First-principles data

At the vdW-DF3-opt2 level, AlBNP (No. 156) (+1.5% isotropic strain within the (0001) plane) shows a volume of 12 Å³/atom.
According to r2SCAN, Nb8Ag (No. 139) has a lattice constant a of 9.770 Å, a lattice constant c of 3.392 Å, a density of 8.728 g/cm³, a mean distance to the nearest neighbour of 2.831 Å, a shortest distance from Ag to its first shell of neighbours of 2.894 Å and a longest distance from Ag to its first shell of neighbours of 3.392 Å.
At the SCAN level, SnSi5 (No. 156) (under biaxial strain of +3% in the (0001) plane, other dimensions fixed) shows an energy relative to the unstrained cell of 25.69 meV/atom and a mean in-plane stress, positive in tension of 5.754 GPa.
At the mTASK level, B4N2AsP (Pm) (at 3 GPa) shows a density of states within about 0.2 eV of the Fermi level of 0.012 states/eV per atom.
According to PBEsol, ZrNb2C2 (Immm) has an elastic Debye temperature of 595.0 K.
At the LDA level, CaMgGe3 (No. 31) shows a formation energy of -0.2 eV/atom.
At the rev-vdW-DF2 level, GeS2 (No. 122) (+2.4% isotropic strain within the (110) plane) (remark: doubtful: it relaxed to a cell whose proportions differ from the given one's by over 8%) shows an energy relative to the unstrained cell of 4.553 meV/atom and a mean in-plane stress, positive in tension of 1.281 GPa.
At the r2SCAN level, SrIn2P2 (No. 194) shows a volume of 26 Å³/atom. In experiments on SrIn2P2 (P63/mmc), the volume is 25.86 Å³/atom (90 K, diffraction).
According to PBEsol, GaAl3P2Bi2 (R3m) has a volume of 26 Å³/atom.
According to N12, CsRbY2O4 (P-6m2) (remark: doubtful: it includes the strain energy of another functional's geometry) has a formation energy of -2.6 eV/atom.
At the PBEsol level, ordered Sc0.5In0.25Al0.25N (No. 12) shows a shear modulus (Hill average) of 129.0 GPa, a Young's modulus (Hill average) of 321.0 GPa, a Poisson's ratio (Hill average) of 0.244, a longitudinal speed of sound in a polycrystal of 8.303 km/s and a transverse speed of sound in a polycrystal of 4.833 km/s.
According to PBEsol, Ga3Al5Sb8 (R3m) has a hole mass (harmonic mean over directions) of 0.100 m_e, a shear modulus (Hill average) of 29.81 GPa, a Young's modulus (Hill average) of 75.30 GPa, an elastic constant C11 of 97.87 GPa and an elastic constant C12 of 33.18 GPa.
At the r2SCAN level, InBiO3 (R-3) (at 2 GPa) shows a static dielectric constant of 26. When InBiO3 (Pnma) is measured, the static permittivity is 45 (film, impedance analyser).
At the optB88-vdW level, LaCaCu2Ga2 (No. 164) shows a formation energy of -0.4 eV/atom.
At the PBEsol level, ordered Sn0.5Ge0.25Si0.25O2 (No. 12) shows a calculated smallest direct gap of 1.409 eV.
According to HSE06, V2SnPtS8 (No. 156) has a net magnetic moment of 0.2 μB/atom.
According to HSE06, CrCu3 (No. 225) (remark: not the ground state) has a density of states within about 0.2 eV of the Fermi level of 0.314 states/eV per atom, a spin polarisation near the Fermi level of -2.47 %, an elastic constant C11 of 89.17 GPa, an elastic constant C12 of 110.6 GPa, an elastic constant C44 of 71.80 GPa and a largest spin moment on one atom of 3.834 μB.
At the HSE06 level, AuGaTe2 (No. 122) (uniaxial strain ∥ [110]: +3.6%) shows a volume of 30 Å³/atom.
According to r2SCAN, ZrTa2Si2 (P4/mbm) has a resistivity from phonons at 300 K (in the basal plane) of 27.59 μΩ cm, a resistivity from phonons at 300 K (along c) of 18.66 μΩ cm, an electron-phonon coupling constant λ of 0.198 and an electrons' mean free path at 300 K of 13.00 nm.
At the r2SCAN level, kesterite Ag2ZnSnTe4 shows a mean electron effective mass of 0.06 m_e.
According to MACE-MPA-0 (machine-learned potential), ordered Sr0.5Ca0.5SnO3 (No. 38) has a bulk modulus of 121 GPa.
According to PBEsol, LuInSe2 (No. 166) has a formation energy of -1.2 eV/atom.
At the HSE06 level, ZrSiC2 (No. 186) shows a calculated band gap of 1.3 eV.
At the rSCAN level, AlB3Sb3As (No. 6) (remark: doubtful: it includes the strain energy of another functional's geometry) shows a formation energy of 0.3 eV/atom.